When AgCNS (C2/c) is measured, the band gap is 3.4 eV (powder, nanostructure, diffuse reflectance). AgCNS (space group No. 160) (under uniaxial strain of +1% in the [1-100] direction) was studied in DFT-LDA, where its calculated bandgap energy equals 2.01 eV.

Rb2SrOsO6 (space group Fm-3m) (on the lattice of K2SrOsO6) was studied in vdW-DF3-opt2, where its calculated bandgap energy equals 1.03 eV.

Within HSE06 hybrid DFT, GaInPSb (space group No. 25) (under uniaxial strain of +3% in the [100] direction) is found to have a calculated bandgap energy of 0.63 eV.

CsRb2Bi3Te2SSe3 (space group Cm) was studied in HSE06 hybrid DFT, where its calculated bandgap energy equals 1.63 eV.

Within HISS, Si<sub>3</sub>C (space group No. 156) (at a pressure of 10 GPa) is found to have a calculated bandgap energy of 0.00 eV.

Within BLYP, Y2ZrAg3 (space group P-3m1) (on the lattice of Y2ZrRh3) is found to have a calculated bandgap energy of 0.00 eV.

Within r2SCAN meta-GGA, AlBa<sub>3</sub>O<sub>4</sub>F (space group No. 140) is found to have a calculated bandgap energy of 4.49 eV.

CaLi<sub>2</sub>Na<sub>2</sub>P<sub>2</sub> (space group No. 166) was studied in DFT-LDA, where its calculated bandgap energy equals 1.16 eV.